Calculated properties

According to r²SCAN+rVV10, TaMoS4 (tantalum molybdenum sulfide) (Pm, No. 6) has a theoretical band gap of 0.00 eV.

According to HSE06@PBE, the (010) surface plane of ordered Sn0.5Ge0.5O2 (Cmmm, No. 65) (13.3 Å film) has a theoretical band gap of 2.25 eV.

Measurements on HfSiO4 (amorphous) find a band gap of 6.0 eV. According to r²SCAN0, HfSiO4 (F-43m) has a theoretical band gap of 7.43 eV.

According to BLYP, Na3AgSb4Se7S (Cm, No. 8) has a theoretical band gap of 0.33 eV.

Measurements on C (Fd-3m) find a band gap of 5.5 eV (diamond). According to PBE, diamond (carbon) has a theoretical band gap of 4.40 eV.

At the revPBE level, Te11Se (C2, No. 5) (remark: doubtful: so small a gap may close between the k-points) shows a theoretical band gap of 0.06 eV.

At the revPBE level, the (001) surface plane of GeSiN2O (P2_1, No. 4) (9.6 Å film) shows a theoretical band gap of 2.76 eV.

Measurements on bulk BaF2 (Fm-3m) find a band gap of 10.5 eV. At the PBE level, the (111) surface of cubic BaF2 (Fm-3m) (7.2 Å film) shows a theoretical band gap of 6.01 eV.

According to GW (G0W0 from PBE), InAlAsSb (Pmm2) has a theoretical band gap of 0.75 eV.

Experiment gives bulk MoN (phase not stated) a band gap of 0 eV (a metal, no gap). At the PBEsol level, the (11-20) surface of MoN (P63/mmc) (7.2 Å film) shows a theoretical band gap of 0.00 eV.

At the PBEsol level, TaVN (tantalum vanadium nitride) (P4/nmm, No. 129) shows a theoretical band gap of 0.00 eV.

According to PBE, the (110) surface of L10 FePd (P4/mmm) (15.3 Å film) has a theoretical band gap of 0.00 eV.